DFT results

AlYZn2 (space group Fm-3m) was studied in DFT (PBEsol), where its volume equals 17.8 Å³ per atom.

Within r2SCAN50, antiperovskite Ca$_{3}$SnO is found to have a computed band gap of 2.41 eV.

A15 V$_{3}$Pd (shear strain of +2.25% between the [001] and [110] directions) was studied in HSE06 hybrid DFT, where its computed band gap equals 0.00 eV. Experimentally, unstrained V3Pd (A15, Pm-3n) has a band gap of 0 eV (a metal, no gap).

LaPdIn$_{2}$Si (space group #107) was studied in HSE06 hybrid DFT (remark: doubtful: it includes the strain energy of another functional's geometry), where its formation energy equals -0.76 eV per atom.

Pt$_{7}$Ag$_{4}$ (space group #12) was studied in r2SCAN meta-GGA, where its density of states within about 0.4 eV of the Fermi level equals 0.715 states/eV per atom.

TiSb$_{3}$P (space group #6) (+3% strain along the [010] axis, no transverse cell relaxation) was studied in HSE06 hybrid DFT, where its computed band gap equals 0.00 eV.

Fe$_{2}$CoPd (space group #65) (+0.5% biaxial strain parallel to (001)) was studied in DFT (PBEsol), where its longest distance from Pd to its first shell of neighbours equals 3.186 Å and its strain normal to the (001) plane equals -0.436 %.

Within HSE06 hybrid DFT, Nb$_{2}$Ru (space group #139) (remark: doubtful: it includes the strain energy of another functional's geometry) is found to have a formation energy of -0.32 eV per atom.

MgHg$_{2}$Se$_{3}$ (space group #9) was studied in HSE06 hybrid DFT, where its formation energy equals -0.67 eV per atom.

Lu$_{2}$C$_{2}$N$_{4}$O (space group #15) (-0.5% biaxial strain parallel to (001)) was studied in r2SCAN meta-GGA, where its energy relative to the unstrained cell equals 0.626 meV/atom and its mean in-plane stress, positive in tension equals -1.216 GPa.

Ni$_{2}$AgCuIn$_{8}$ (space group #89) was studied in HSE06 hybrid DFT, where its computed band gap equals 0.00 eV.

Within DFT (PBEsol), Ca$_{2}$GeS$_{4}$ (space group #11) is found to have a computed band gap of 1.97 eV.

Ag$_{2}$Co$_{8}$Ni (space group #12) was studied in HSE06 hybrid DFT, where its net magnetic moment equals 1.50 μB per atom.

HoY$_{2}$O$_{4}$I (space group #123) was studied in MACE-MPA-0 (machine-learned potential), where its elastic constant C11 equals 186.7 GPa, its elastic constant C12 equals 60.51 GPa, its elastic constant C13 equals 25.71 GPa, its elastic constant C33 equals 88.17 GPa and its elastic constant C44 equals -3.08 GPa.

Within r2SCAN+SOC, NaLi$_{3}$ZrSe$_{2}$S$_{2}$ (space group #35) is found to have a volume of 26.1 Å³ per atom.

Within PET-OMat-S (machine-learned potential), LiHg$_{2}$GaTe$_{4}$ (space group #121) is found to have a bulk modulus of 29 GPa.

Within DFT (PBEsol), B$_{3}$NP$_{2}$ (space group #156) is found to have a computed band gap of 0.66 eV.

Within DFT (PBEsol), La$_{2}$InGa (space group #123) is found to have a computed band gap of 0.00 eV.

Within r2SCAN meta-GGA, La$_{2}$Cd$_{2}$Ge (space group #63) (+1.5% strain along the [100] axis, no transverse cell relaxation) is found to have a density of states within about 0.2 eV of the Fermi level of 0.806 states/eV per atom.

NaScBi$_{2}$O$_{6}$ (space group #146) was studied in revPBE0, where its computed smallest direct gap equals 2.378 eV.

Within r2SCAN meta-GGA, yttrium hexaboride (space group #221) ([111] axis strained uniaxially by +3%) is found to have a lattice constant a of 4.099 Å, a density of 3.712 g/cm³, a mean distance to the nearest neighbour of 1.823 Å, a shortest distance from B to its first shell of neighbours of 1.632 Å, a longest distance from B to its first shell of neighbours of 1.747 Å and a mean transverse strain of -1.200 %. In experiments on unstrained YB6 (CaB6 type, Pm-3m), a = 4.08 Å and the density is 3.64 g/cm³ (prepared by boron carbide method).

Within SevenNet-0+D3(BJ) (machine-learned potential), Ba$_{2}$ScBiHf$_{2}$O$_{9}$ (space group #65) (remark: without LO-TO splitting) is found to have a highest zone-center phonon frequency of 751 cm⁻¹.

Within r2SCAN meta-GGA, Ti$_{2}$Mg$_{5}$ (space group #166) is found to have a density of 2.506 g/cm³, a mean distance to the nearest neighbour of 2.991 Å, a lattice constant a of 3.080 Å, a lattice constant c of 52.56 Å and a mean distance from the Mg site to its 12 nearest neighbours of 3.106 Å.

Within DFT (PBEsol), TaRh3 (space group P63/mmc) is found to have a volume of 14.2 Å³ per atom. When TaRh3 (Pm-3m) is measured, the volume is 14.38 Å³/atom (diffraction).

Within HSE06 hybrid DFT, AgTlMnTe2 (space group F222) is found to have a largest spin moment on one atom of 4.435 μB.

Within r2SCAN+D3(BJ), C$_{10}$H$_{12}$P$_{2}$O$_{4}$ (space group #2) is found to have a mean electron effective mass of 1.55 electron masses.

C$_{2}$H$_{6}$Br$_{5}$SeTa (space group #36) (at a pressure of 4 GPa) was studied in PET-OMat-S+D3(BJ) (machine-learned potential), where its volume equals 16.2 Å³ per atom.

Within PBEsol+U, BaAuNiF$_{6}$ (space group #5) (remark: doubtful: the cells may be in different spin or electronic states, so their differences needn't come from the stated change) is found to have a net magnetic moment of 0.11 μB per atom.

Li$_{2}$FeBr$_{5}$ (space group #8) was studied in MACE-MPA-0 (machine-learned potential), where its elastic Debye temperature equals 144.5 K.

Within r2SCAN meta-GGA, InGa$_{4}$P$_{2}$Sb$_{3}$ (space group #44) is found to have a formation energy of -0.26 eV per atom.

BaPbNCl (space group #25) (at a pressure of 3 GPa) was studied in vdW-DF3-opt1, where its density of states within about 0.2 eV of the Fermi level equals 0.241 states/eV per atom and its mean Fermi velocity equals 4.428 10⁵ m/s.

CaTiAs$_{2}$O$_{8}$ (space group #147) was studied in MACE-MPA-0 (machine-learned potential) (remark: doubtful; without LO-TO splitting), where its highest zone-center phonon frequency equals 914 cm⁻¹.